Formula & Space group & System & Theory & Remark & Result & lab value \\
\hline
ordered Sn$_{0.25}$Si$_{0.75}$C & Pmm2 & - & RPBE & - & directionally averaged hole effective mass (harmonic mean) 0.628 m_0 & - \\
GaPbAg$_4$La$_2$ & R$\bar{3}$m & - & AM05 & - & DOS near E$_F$ (about ±0.2 eV) 0.271 states/eV per atom & - \\
BaCaHf2O6 & P4/mmm & at 5 GPa & PBE0 & - & theoretical smallest direct gap 6.277 eV & - \\
ZnPbSSe & P6$_3$mc & - & HSE06@PBE & - & theoretical smallest direct gap 1.933 eV & - \\
ordered Sn$_{0.625}$Ge$_{0.375}$O & Cm & - & r2SCAN & doubtful: it includes the strain energy of another functional's geometry & ΔE$_f$ -1.2 eV/atom & - \\
ordered Si$_{0.5}$Ge$_{0.5}$ & P3m1 & +3.6% biaxial strain in the (0001) plane & LAK & - & energy difference ΔE with respect to the unstrained lattice 33.85 meV/atom; direction-averaged in-plane stress σ$_{ip}$ (positive for tension) 6.341 GPa & - \\
ZnO & - & - & LDA & - & atomic volume 12 Å^3/atom & volume = 11.80 Å³/atom (diffraction) \\
Li$_2$TeO$_3$ & Cc & +1% biaxial strain in the (100) plane & LDA & - & theoretical E$_g$ 2.6 eV & - \\
In$_3$Ag$_6$Au$_5$ & P3m1 & -1.5% biaxial strain in the (0001) plane & PBEsol & - & strain component in the direction normal to (0001) 1.631 % & - \\
C14 Laves phase Fe$_2$Ti & P6$_3$/mmc & -2.4% biaxial strain in the (0001) plane & PET-OMat-S (machine-learned potential) & - & energy difference ΔE with respect to the unstrained lattice 10.94 meV/atom; direction-averaged in-plane stress σ$_{ip}$ (positive for tension) -6.085 GPa & - \\
PbFI & - & sheet & SevenNet-l3i5 (machine-learned potential) & without LO-TO splitting & maximum zone-center phonon frequency (no LO-TO splitting) 254 cm^-1 & - \\
Cd2 O8 S1 Se1 & Amm2 & (001) in-plane biaxial strain of +1.6%, no out-of-plane cell relaxation & PBE & - & theoretical smallest direct gap 2.089 eV & - \\
SnMoSe2Te2 & P-6m2 & - & optB88-vdW & - & DOS near E$_F$ (about ±0.2 eV) 0.369 states/eV per atom & - \\
ReSSe & R3m & - & r2SCAN+rVV10 & doubtful: it relaxed to a cell whose proportions differ from the given one's by over 8% & single-crystal elastic constant C44 17.77 GPa & - \\
sinoite (Si$_2$N$_2$O) & - & - & PBEsol & - & theoretical smallest direct gap 4.977 eV & - \\
NbLaO$_4$ & P$\bar{4}$m2 & - & SCAN & - & theoretical E$_g$ 1.8 eV & NbLaO4 (monoclinic fergusonite, C2/c): band gap = 4.35 eV (powder, UV-vis diffuse reflectance) \\
B1 ZrN & - & -3% biaxial strain in the (001) plane & PET-MAD-S 1.6 (machine-learned potential) & without LO-TO splitting & maximum zone-center phonon frequency (no LO-TO splitting) 553 cm^-1 & - \\
Mg5ZnO6 & C2/m & -1% biaxial strain in the (001) plane & rigid-ion Morse (force field) & - & energy difference ΔE with respect to the unstrained lattice 2.091 meV/atom; direction-averaged in-plane stress σ$_{ip}$ (positive for tension) -3.605 GPa & - \\
TiCl$_3$ & P$\bar{3}$1m & on the lattice of ZrCl3 & vdW-DF-C09 & - & total magnetic moment per atom 0.2 μB per atom & - \\
Hf2CN & R-3m & +3% biaxial strain in the (11-20) plane & r2SCAN & - & lattice parameter c 16.34 Å; theoretical density 12.69 g/cm³; mean nearest-neighbour (NN) spacing 2.300 Å; shortest C nearest-neighbour distance 2.293 Å; distance from C to its farthest first-shell neighbor 2.328 Å; strain component in the direction normal to (11$\bar{2}$0) -1.397 % & - \\
ordered W$_{0.5}$Mo$_{0.5}$S$_2$ & - & 2D sheet, +2% biaxial strain in its plane & LDA & - & theoretical smallest direct gap 1.499 eV & - \\
ordered Ta$_{0.5}$Nb$_{0.5}$As & Imm2 & -0.5% biaxial strain in the (001) plane & r2SCAN & - & atomic volume 17 Å^3/atom & - \\
SnSiO4 & P321 & - & MS2 & doubtful: it includes the strain energy of another functional's geometry & ΔE$_f$ -2.0 eV/atom & - \\
W$_2$SeO$_9$ & Cmmm & - & PBE & - & ΔE$_f$ -1.4 eV/atom & - \\